First-principles data

- Ca3Al2Te6 in R3, -3% biaxial strain in the (0001) plane: PBEsol+D3 V/N 34 Å³ per atom
- LiYTe₂ in I4₁/amd, #141: MACE-MPA-0+D3(BJ) (machine-learned potential) V/N 27 Å³ per atom
- SrCaCdGa in F4̄3m, #216: DFT-r2SCAN V/N 28 Å³ per atom
- Pb₂HgSnSe₄ in P2/m, #10: DFT-PBEsol V/N 26 Å³ per atom
- LaScN2 in P3m1: PET-OMat-S (machine-learned potential) V/N 15 Å³ per atom
- L12 TiNi3 in Pm-3m: EAM (force field) V/N 12 Å³ per atom [experiment: TiNi3 (P63/mmc): volume = 11.67 Å³/atom (diffraction)]
- CsRbMg2Bi2 in P4mm: HISS+SOC V/N 37 Å³ per atom
- TaGa in Cmcm: PET-MAD-S 1.6 (machine-learned potential) V/N 16 Å³ per atom
- zinc-blende SiGe, +2.4% uniaxial strain parallel to [001]: GFN1-xTB (tight binding) V/N 23 Å³ per atom
- Zn₂ZrO₄ in Imma, #74: vdW-DF V/N 13 Å³ per atom
- HfZrO₄ in P2₁/c, #14: PET-MAD-S 1.6 (machine-learned potential) V/N 13 Å³ per atom
- Ti₂TaCN₂ in Imm2, #44: optPBE-vdW V/N 10 Å³ per atom